First-principles data

With PBEsol, we obtain for ordered Cs$_{1.5}$Rb$_{0.5}$CuP in Pm (-1.2% biaxial strain in the (100) plane) (remark: doubtful) a static ε$_{r}$ of 13.7. Calculations on Ba$_{4}$Mg$_{2}$AgAuSn$_{4}$ in Imm2 with rev-vdW-DF2 (remark: doubtful: it includes the strain energy of another functional's geometry) yield a ΔH$_{f}$ of -0.56 eV/atom. With PBEsol, we obtain for Y2Si in Cmcm a cell volume per atom of 24.9 Å³ per atom. With r2SCAN+rVV10, we obtain for HfZrTa2N4 in Pmm2 a ΔH$_{f}$ of -1.64 eV/atom. With PET-OMat-S (machine-learned potential), we obtain for ordered NaIn$_{0.5}$Ga$_{0.5}$H$_{2}$ in Amm2 (+1.6% uniaxial strain along [001]) a cell volume per atom of 17.0 Å³ per atom. Calculations on BiInSb$_{2}$Se$_{6}$ in R3m with r2SCAN+D3(BJ) yield a conduction-band effective mass of 0.16 m_e. With ωB97X, we obtain for Pb$_{2}$O$_{3}$ in P2$_{1}$/c a calculated lowest direct bandgap of 6.647 eV. Calculations on BiSBr in P2$_{1}$/m (+1.6% biaxial strain in the (100) plane) with r2SCAN+D4+SOC yield a cell volume per atom of 30.7 Å³ per atom. Experiment gives unstrained BiSBr (Pnma) a volume of 26.00 Å³/atom (diffraction). With HSEsol, we obtain for BaMoO$_{4}$ in I4$_{1}$/amd a calculated lowest direct bandgap of 5.420 eV. Experiment gives BaMoO4 (scheelite, I41/a) an optical gap of 4.3 eV (powder, solid-state synthesis at 900 C, crystallite size 154 nm, UV-Vis absorption). Calculations on Ta3Ni in Pm-3n with MACE-MPA-0 (machine-learned potential) yield a ΔH$_{f}$ of -0.08 eV/atom. With HSE12s+SOC, we obtain for BaPtZnIn in R3m a cell volume per atom of 26.9 Å³ per atom. With SCAN, we obtain for Ti$_{2}$C in P4$_{2}$/mnm a cell volume per atom of 13.1 Å³ per atom. Calculations on Cd$_{2}$HgZn$_{3}$Se$_{6}$ in P3m1 with vdW-DF-C09 yield a m$_{h}$* (harmonic average over directions) of 0.176 m_e. Calculations on ordered Sn$_{0.5}$Ge$_{0.5}$Te in P4/mmm with MACE-MPA-0 (machine-learned potential) yield a max. Γ phonon freq. (computed cell) of 103.3 1/cm. With HSE06, we obtain for ordered BeTe$_{0.75}$Se$_{0.25}$ in Amm2 (+2% biaxial strain in the (010) plane) a cell volume per atom of 22.5 Å³ per atom. Calculations on Ta$_{6}$VCr$_{2}$Co$_{3}$ in Immm with r2SCAN (remark: doubtful) yield a calculated energy band gap of 0.00 eV. With r2SCAN, we obtain for CuO in P42/mmc (+4.5% biaxial strain in the (100) plane, other dimensions held) a softest optical mode frequency at q = 0 (negative if unstable) of 171.4 1/cm. With PBEsol, we obtain for Hf$_{2}$AuCu in P4/mmm a cell volume per atom of 17.6 Å³ per atom. With PET-MAD-S 1.6 (machine-learned potential), we obtain for MgGa2GeN4 in I-4 a G$_{VRH}$ of 104.8 GPa, an E$_{VRH}$ of 262.1 GPa, a single-crystal elastic constant C11 of 252.8 GPa, a single-crystal elastic constant C12 of 135.8 GPa, a single-crystal elastic constant C13 of 134.1 GPa and a single-crystal elastic constant C33 of 262.5 GPa. Calculations on WAlO$_{4}$ in C2/m (-1% biaxial strain in the (001) plane) with r2SCAN yield a softest optical mode frequency at q = 0 (negative if unstable) of 159.5 1/cm. With B1WC, we obtain for AgH4MoNSe4 in I-4 (on the lattice of AgH4MoNS4) a calculated lowest direct bandgap of 1.934 eV. Calculations on CaCu$_{4}$Tl in F$\bar{4}$3m with vdW-DF-C09 yield a ΔH$_{f}$ of -0.11 eV/atom. Calculations on CaTiO$_{3}$ in R3c with HSE06 yield a calculated energy band gap of 4.22 eV. Experimentally, CaTiO3 (perovskite, Pnma) has a band gap of 3.56 eV. With GFN1-xTB (tight binding), we obtain for eta-Ti$_{3}$N$_{2}$ in R$\bar{3}$m (at 10 GPa) a cell volume per atom of 10.4 Å³ per atom. Calculations on Ti2Al3 in P4/m with PET-MAD-S 1.6 (machine-learned potential) yield a G$_{VRH}$ of 77.08 GPa, an E$_{VRH}$ of 185.5 GPa, a single-crystal elastic constant C11 of 192.7 GPa, a single-crystal elastic constant C12 of 56.53 GPa, a single-crystal elastic constant C13 of 65.15 GPa and a single-crystal elastic constant C33 of 178.9 GPa. Calculations on AlB2-type MnB$_{2}$ with OFR2 yield an average DOS within approximately ±0.4 eV of the Fermi level of 0.207 states/eV per atom and a maximum site-projected spin moment of 2.512 μ_B. In experiments on it, the ordered moment is 2.6 μB (for Mn, 77 K). With v2-sregTM, we obtain for SnHg$_{2}$ZnTe$_{4}$ in P3m1 (remark: doubtful: the gap is so narrow that the bands may be inverted) a m$_{h}$* (harmonic average over directions) of 0.220 m_e. With HSE06, we obtain for ordered In$_{0.75}$Ga$_{0.25}$P$_{0.75}$As$_{0.25}$ in Amm2 (+3% biaxial strain in the (001) plane) (remark: without LO-TO splitting) a highest Γ-point phonon frequency of 327 1/cm. Calculations on AlB2-type CrB$_{2}$ (+1.5% biaxial strain in the (11-20) plane) with vdW-DF2 yield an average DOS within approximately ±0.2 eV of the Fermi level of 0.633 states/eV per atom, a Fermi-surface average of v$_{F}$ of 2.964 10⁵ m/s, a spin polarization near E$_{F}$ of 53.53 % and a maximum site-projected spin moment of 1.782 μ_B. As measured, unstrained CrB2 (hexagonal C32 (AlB2-type), P6/mmm) has an ordered moment of 0.5 μB (single crystal, for Cr, neutron scattering). Calculations on diamond-cubic Ge (at 1 GPa) with vdW-DF-cx yield a calculated energy band gap of 0.00 eV. With r2SCAN, we obtain for AcRhH$_{6}$ in R$\bar{3}$m (-1% biaxial strain in the (0001) plane) (remark: without LO-TO splitting) a highest Γ-point phonon frequency of 2005 1/cm. Calculations on Ba$_{2}$IrCu in R3m (at 2 GPa) with PET-OMAD-S (machine-learned potential) (remark: without LO-TO splitting) yield a highest Γ-point phonon frequency of 214 1/cm.